Simulation summary

| Compound | Space group | System | measured | Theory | Result |
|---|---|---|---|---|---|
| ScMoB<sub>3</sub> | Cmcm | - | - | PBEsol | magnetic moment per atom 0.00 Bohr magnetons per atom |
| PbGe<sub>2</sub>S<sub>4</sub> | Ama2 | - | - | r2SCAN+rVV10 | wavenumber of the lowest optical phonon at the Γ point 18 1/cm; highest phonon frequency 411 1/cm |
| H-phase Ti<sub>2</sub>AlC | - | - | - | r2SCAN | transport spin polarisation P<sub>t</sub> (negative for minority spin) 0.0 %; smallest principal value of the plasma frequency tensor 2.23 eV; maximum directional plasma frequency ω<sub>p</sub>,max 4.57 eV; product of bulk resistivity and electron mean free path 16.7 10⁻¹⁶ Ω m²; ρλ along the best axis 12.4 10⁻¹⁶ Ω m²; resistivity scaling figure of merit ρ<sub>0</sub> × λ (worst axis) 53.4 10⁻¹⁶ Ω m² |
| Sc<sub>2</sub>RhO<sub>2</sub> | I4/mmm | wavelength: 633, thickness: 10 | - | PBEsol | smallest principal plasma frequency ħω_p 1.85 eV; reflectivity R(λ = 633 nm) 23 %; plasmonic quality factor −ε<sub>1</sub>/ε<sub>2</sub> at 633 nm 0.00; CIE 1976 lightness (L*) 62; a* -3; CIELAB b* -15 |
| Sr3BAsO3 | P63/mmc | - | - | a learned potential, quasi-harmonic to first order, on a structure that the potential relaxed and DFT didn't | axial thermal expansivity (1/c)(dc/dT) at 300 K from an ML potential 15.7 10⁻⁶/K |
| SiI<sub>2</sub> | P2<sub>1</sub>/m | - | - | r2SCAN+rVV10 | formation energy -0.30 eV/atom |
| AcRu<sub>2</sub>As<sub>2</sub> | I4/mmm | - | - | PBEsol | ω<sub>log</sub> 10.1 meV; clean-limit London penetration depth 63 nm; superconducting coherence length in the clean limit 106 nm; superconducting gap anisotropy on the Fermi surface 80 %; electron–phonon coupling constant times mean square phonon energy 154 meV² |
| rhombohedral BiI3 | R-3 | - | - | r2SCAN | magnetic moment per atom 0.00 Bohr magnetons per atom |
| NaLiBeF4 | Pnma | - | - | HSE06 | calculated energy band gap 9.98 eV |
| CuTe | R-3m | - | - | r2SCAN | ρ<sub>ph</sub>(300 K) along the most conductive axis 20.22 micro-ohm cm; electrical resistivity anisotropy ratio (max/min) 3.57; r2SCAN electron-phonon resistivity at 77 K in the Ziman approximation 5.55 micro-ohm cm; temperature coefficient of the phonon-limited resistivity at 300 K in r2SCAN 0.345 % per K; Drude momentum relaxation time at T = 300 K calculated with r²SCAN 9.5 fs; intraband plasma energy at the r2SCAN level 4.40 eV |
| BeAlB | F-43m | - | - | r2SCAN | magnetic moment per atom 0.00 Bohr magnetons per atom |
| LiSrN | P4/nmm | start: r²SCAN | - | GW (G0W0 from r2SCAN) | calculated energy band gap 1.97 eV |
| BaAg<sub>5</sub> | P6/mmm | - | - | r2SCAN | calculated energy band gap 0.00 eV |
| GeSiO<sub>4</sub> | P-42<sub>1</sub>m | - | - | HSE06 | calculated energy band gap 5.31 eV |
| Y3H4Cl2 | P-3m1 | - | - | r2SCAN+rVV10 | depth of the highest occupied state below the vacuum level in an isolated layer 4.11 eV; vacuum-level shift from one side of a freestanding layer to the other 0.00 eV; calculated ΔE<sub>g</sub> (free-standing 1L − bulk) 0.00 eV; areal magnetization of an isolated monolayer 0 μB per nm²; E<sub>exf</sub> 14.1 meV Å⁻² |
| Th<sub>7</sub>Ru<sub>3</sub> | P6<sub>3</sub>mc | - | - | r2SCAN | volume 27.1 Å^3/atom |
| MgPd2In | Fm-3m | - | - | r2SCAN | D<sub>calc</sub> 8.81 g/cm³; energy above the convex hull of competing phases -15 meV atom⁻¹; E<sub>coh</sub> 3.78 eV/atom; electronic density of states at the Fermi level N(E<sub>F</sub>) 0.35 per eV per atom |
| BaGaSn | P6<sub>3</sub>mc | - | - | r2SCAN | D<sub>calc</sub> 5.66 g/cm³; energy above the convex hull of competing phases -4 meV atom⁻¹; E<sub>coh</sub> 3.38 eV/atom; electronic density of states at the Fermi level N(E<sub>F</sub>) 0.42 per eV per atom |
| Pb<sub>2</sub>SnF<sub>6</sub> | Cmcm | - | - | r2SCAN+rVV10 | total (electronic + ionic) dielectric constant 19.6 |
| LaPdP | P63/mmc | - | - | r2SCAN+rVV10 | magnetic moment per atom 0.00 Bohr magnetons per atom |
| CaLu<sub>2</sub>S<sub>4</sub> | C2/m | - | CaLu2S4 (orthorhombic, Pnma): density 5.41 g/cm³ | r2SCAN | D<sub>calc</sub> 5.01 g/cm³; energy above the convex hull of competing phases -14 meV atom⁻¹; E<sub>coh</sub> 5.60 eV/atom |
| KBrF<sub>4</sub> | I4/mcm | - | formation enthalpy -967.4 kJ/mol (quoted from Shagalov's 2010 dissertation) | HSE06 | formation energy -1.64 eV/atom |
| KSbP2Se6 | P21 | - | - | r2SCAN+rVV10 | D<sub>calc</sub> 4.29 g/cm³; energy above the convex hull of competing phases 5 meV atom⁻¹; E<sub>coh</sub> 3.14 eV/atom |
| Fe<sub>2</sub>TiSi | P4/mmm | - | Fe2TiSi (full Heusler L2_1, Fm-3m): band gap 0.4 eV (film, 300 K, optical absorption) | r2SCAN | calculated energy band gap 0.00 eV |